D019 Mn3Sn: theory against experiment

Bulk modulus: calculated: HSE06 hybrid DFT 62.54 GPa; r2SCAN meta-GGA 76 GPa; MACE-MPA-0 (machine-learned potential) 81.55 GPa; GGA-PBEsol 172.1 GPa | experiment: 64.5 GPa (hexagonal kagome, antiferromagnetic, single crystal, 300 K, resonant ultrasound spectroscopy)
Lattice constant a: calculated: r2SCAN meta-GGA 5.757 Å | experiment: 5.665 Å (Ni3Sn (D0_19) type, Mn-saturated at 490-640 C, X-ray diffraction)